DFT results

[r²SCAN] Ba3(BO3)P in P63/mmc: formation energy = -2.50 eV per atom
[r²SCAN] La3Cu2Ge4 in C2/m, #12: resistivity at 300 K of a square wire 8 nm wide in r2SCAN, with any correction for spin-orbit coupling = 67.0 μΩ cm, Drude lifetime of the electrons at 300 K = 9.8 fs, phonon-limited resistivity at 77 K by Ziman's formula in r2SCAN, with any correction for spin-orbit coupling = 12.45 μΩ cm, plasma energy in r2SCAN = 2.69 eV, rise of the phonon-limited resistivity with temperature at 300 K in r2SCAN, with any correction for spin-orbit coupling = 0.353 % per K, ratio of the highest to the lowest resistivity by direction in r2SCAN, with any correction for spin-orbit coupling = 4.25
[r2SCAN+D4] 2H-WSe2 in P63/mmc, (0001) surface: surface energy = 0.17 J/m²
[r2SCAN+rVV10] YScZn in Pnma, #62: magnetic moment = 0.00 μB per atom
[HSE] SmSc(BO3)2 in R-3, #148 (remark: 4f levels left out): theoretical band gap = 6.52 eV
[r²SCAN] tetragonal CaTiO3 in I4/mcm, #140: density = 4.04 g/cm³, energy above competing phases = 18 meV/atom, cohesive energy = 6.49 eV/atom; vs expt.: CaTiO3 (orthorhombic perovskite, Pnma): density = 4.03 g/cm³
[r²SCAN] TiNb5 in C2/m, #12, spin-orbit: if heavy: phonon-limited resistivity at 300 K along the best direction in r2SCAN, with any correction for spin-orbit coupling = 52.98 μΩ cm, ratio of the highest to the lowest resistivity by direction in r2SCAN, with any correction for spin-orbit coupling = 1.39, phonon-limited resistivity at 77 K by Ziman's formula = 10.70 μΩ cm, rise of the phonon-limited resistivity with temperature at 300 K in r2SCAN, with any correction for spin-orbit coupling = 0.355 % per K, Drude lifetime of the electrons at 300 K in r2SCAN, with any correction for spin-orbit coupling = 2.7 fs, plasma energy in r2SCAN, with any correction for spin-orbit coupling = 5.40 eV
[r²SCAN] Nd2Sn2O7 in Fd-3m, #227: bulk modulus = 181 GPa; vs expt.: bulk modulus = 199.2 GPa (powder, ultrasonic resonance)